Crystal, Symmetry, System, expt., Theory, Result
strontium titanium hydride (SrTiH₄), R-3m, at 4 GPa, -, hybrid DFT (HSE06), calculated E_g 0.00 eV
KHfTe2, R3m, -, -, DFT (LDA), DOS near E_F (about ±0.2 eV) 0.461 states/eV per atom; mean carrier speed at the Fermi energy 4.843 10⁵ m/s
Cu4AlInS6, Cm, -1% uniaxial strain along [001], -, HISS, DOS near E_F (about ±0.4 eV) 0.379 states/eV per atom; strain energy 0.422 meV atom⁻¹; σ_uniaxial (tensile > 0) -0.682 GPa
ordered Mg₀.₅Zn₀.₅La₂Ag, R-3m, "+1% uniaxial strain along [0001], other dimensions held", -, PET-OMat-S (machine-learned potential), strain energy 0.682 meV atom⁻¹; σ_uniaxial (tensile > 0) 0.749 GPa
2H-tantalum disulfide, -, -, volume 19.18 Å³/atom (diffraction), r2SCAN+D3(BJ), mean atomic volume 19.6 Å³ per atom
Li2AgAsI6, R-3, -, -, MACE-MPA-0 (machine-learned potential), K_0 16 GPa
MgCu2O3, Pmmn, -, band gap 1.0 eV, hybrid DFT (HSE06), calculated E_g 0.00 eV
Sc4N2Se3, C2/m, -, -, DFT (r2SCAN), calculated E_g 1.66 eV